DFT results

NiO in R-3m, neutral F in an interstitial position, supercell of 28 atoms; PW91; calculated largest Eg near the Fermi energy: 0.212 eV; calculated highest occupied to lowest unoccupied eigenvalue gap: 0.212 eV [lab value: undoped NiO (R-3m): band gap = 3.5 eV (4 K, optical reflectivity)]
wurtzite AgBr in P63mc, Cl substituting for Br, 1 in 24; r2SCANh; calculated largest Eg near the Fermi energy: 2.290 eV; calculated highest occupied to lowest unoccupied eigenvalue gap: 2.290 eV [lab value: undoped AgBr (Fm-3m): band gap = 2.68 eV]
rock-salt SrTe in Fm-3m, substitutional As impurity at the Te site, 1-in-16 replacement; LDA; calculated largest Eg near the Fermi energy: 1.873 eV; calculated highest occupied to lowest unoccupied eigenvalue gap: 0.000 eV [lab value: undoped SrTe (Fm-3m): smallest direct gap = 3.6 eV (optical spectroscopy)]
CdZnTe2 in P1, Sb substituting for Zn (site 2 of 2), 1 in 8; r2SCAN; calculated largest Eg near the Fermi energy: 0.621 eV; calculated highest occupied to lowest unoccupied eigenvalue gap: 0.621 eV
GaAlAsSb in P3m1, neutral antisite Ga on the Al sublattice, supercell of 36 atoms; HSE06; calculated largest Eg near the Fermi energy: 0.971 eV; calculated highest occupied to lowest unoccupied eigenvalue gap: 0.971 eV
SiSSe in P1, substitutional P impurity at the Se site (site 1 of 4), with 8.33% phosphorus; HSE06@PBE; calculated largest Eg near the Fermi energy: 1.649 eV; calculated highest occupied to lowest unoccupied eigenvalue gap: 1.503 eV; total spin magnetic moment of the cell: 1 Bohr magnetons; maximum spin magnetic moment on a single atom: 0.262 Bohr magnetons
HfTiO4 in P-42_1m, neutral Li in an interstitial position, supercell of 24 atoms; PBEsol (remark: doubtful); calculated largest Eg near the Fermi energy: 2.597 eV [lab value: HfTiO4 (orthorhombic, Pbcn): optical gap = 3.42 eV (film, annealed, indirect allowed transition, XPS Hf:Ti 0.38:0.62, optical absorption)]
Ga3AlO6 in R3, neutral Ga vacancy (site 3 of 3), 40-atom cell; PBEsol; calculated largest Eg near the Fermi energy: 3.090 eV; calculated highest occupied to lowest unoccupied eigenvalue gap: 0.000 eV [lab value: Al0.5Ga1.5O3 (alloy, monoclinic beta, C2/m): band gap = 5.15 eV (film, XPS energy loss onset)]
In2GaP3 in Imm2; r2SCAN; calculated largest Eg near the Fermi energy: 1.277 eV; calculated highest occupied to lowest unoccupied eigenvalue gap: 1.277 eV
WMoS2Se2 in P-6m2, substitutional Te impurity at the Se site, 1-in-8 replacement; HSE06@PBE; calculated largest Eg near the Fermi energy: 0.874 eV; calculated highest occupied to lowest unoccupied eigenvalue gap: 0.874 eV [lab value: WMoS2Se2 (alloy, P63/mmc): optical gap = 1.74 eV (nanostructure, UV-Vis absorbance)]
Mg2GaAl3O8 in P1; PBEsol (remark: doubtful: it relaxed to a cell whose proportions differ from the given one's by over 8%); calculated largest Eg near the Fermi energy: 3.369 eV; calculated highest occupied to lowest unoccupied eigenvalue gap: 3.369 eV
InGa2P3 in P21; r2SCAN; calculated largest Eg near the Fermi energy: 1.504 eV; calculated highest occupied to lowest unoccupied eigenvalue gap: 1.504 eV
GaAl2B2N5 in R3m, Cd substituting for Ga, 1 in 4; PBE; calculated largest Eg near the Fermi energy: 2.156 eV; calculated highest occupied to lowest unoccupied eigenvalue gap: 0.000 eV
Hf3SSe5 in Cm; RPBE; calculated largest Eg near the Fermi energy: 0.431 eV; calculated highest occupied to lowest unoccupied eigenvalue gap: 0.431 eV
Si2GeN4 in Imma; r2SCANh; calculated largest Eg near the Fermi energy: 3.038 eV; calculated highest occupied to lowest unoccupied eigenvalue gap: 3.038 eV
KLaTi2O6 in P4/mmm; r2SCAN; calculated largest Eg near the Fermi energy: 2.335 eV; calculated highest occupied to lowest unoccupied eigenvalue gap: 2.335 eV
WMoSe3Te in P3m1, substitutional P impurity at the Te site, 1-in-4 replacement; PBE+D3(BJ) (remark: doubtful); calculated largest Eg near the Fermi energy: 0.626 eV
Suzuki phase Na6MnCl8; r2SCAN+rVV10; calculated largest Eg near the Fermi energy: 3.737 eV; calculated highest occupied to lowest unoccupied eigenvalue gap: 3.737 eV
zinc-blende SiC, substitutional In impurity at the Si site, 1-in-27 replacement; HSE06; calculated largest Eg near the Fermi energy: 1.661 eV; calculated highest occupied to lowest unoccupied eigenvalue gap: 0.000 eV; maximum spin magnetic moment on a single atom: 0.096 Bohr magnetons [lab value: undoped SiC (F-43m): band gap = 2.3 eV]
Cs3ScV2O8 in P-3m1; r2SCAN0; calculated largest Eg near the Fermi energy: 5.663 eV; calculated highest occupied to lowest unoccupied eigenvalue gap: 5.663 eV
Hg3SSeBr2 in C2; r2SCAN; calculated largest Eg near the Fermi energy: 2.000 eV; calculated highest occupied to lowest unoccupied eigenvalue gap: 2.000 eV
TiSn3S7Se, sheet; PBEsol; calculated largest Eg near the Fermi energy: 0.463 eV; calculated highest occupied to lowest unoccupied eigenvalue gap: 0.463 eV
Ba2ZrSnO6 in P4/mmm, N substituting for O (next to 2 Zr), 1 in 24; PBE0@PBE (remark: doubtful); calculated largest Eg near the Fermi energy: 2.667 eV [lab value: undoped BaZr0.5Sn0.5O3 (alloy, Pm-3m): band gap = 4.2 eV (UV-vis diffuse reflectance at room temperature)]
Si2CO6 in C2, substitutional N impurity at the O site (site 1 of 3), with 16.7% nitrogen; r2SCAN; calculated largest Eg near the Fermi energy: 4.094 eV; calculated highest occupied to lowest unoccupied eigenvalue gap: 1.818 eV
HfSnSi2O8 in I-4m2, neutral Sn vacancy defect, supercell of 48 atoms; PBE; calculated largest Eg near the Fermi energy: 2.564 eV; calculated highest occupied to lowest unoccupied eigenvalue gap: 0.000 eV
Cd5HgS6 in P3m1, neutral Cd vacancy defect (site 4 of 5), supercell of 36 atoms; PBEsol; calculated largest Eg near the Fermi energy: 0.663 eV; calculated highest occupied to lowest unoccupied eigenvalue gap: 0.000 eV
CaCH2O3Cl in C2/m, neutral C vacancy defect, supercell of 32 atoms; PBE; calculated largest Eg near the Fermi energy: 2.477 eV; calculated highest occupied to lowest unoccupied eigenvalue gap: 2.477 eV
MgHgSe2 in P3m1, substitutional Sb impurity at the Se site (next to 1 Hg and 3 Mg), with 5.56% antimony; AM05 (remark: doubtful: the moment doesn't fit the electron count, so bands are partly filled on this k-mesh); calculated largest Eg near the Fermi energy: 0.388 eV; calculated highest occupied to lowest unoccupied eigenvalue gap: 0.000 eV
ScIn2GaO6 in R3; r2SCAN+D3(BJ)-ATM; calculated largest Eg near the Fermi energy: 3.114 eV; calculated highest occupied to lowest unoccupied eigenvalue gap: 3.114 eV
SnSb2Te4, freestanding sheet; r2SCAN; calculated largest Eg near the Fermi energy: 0.781 eV; calculated highest occupied to lowest unoccupied eigenvalue gap: 0.781 eV
InGaAl2O6 in R3; HSE06@PBE; calculated largest Eg near the Fermi energy: 4.948 eV; calculated highest occupied to lowest unoccupied eigenvalue gap: 4.948 eV
Mg2SeTe in Pmn2_1; HSE06@PBE; calculated largest Eg near the Fermi energy: 2.729 eV; calculated highest occupied to lowest unoccupied eigenvalue gap: 2.729 eV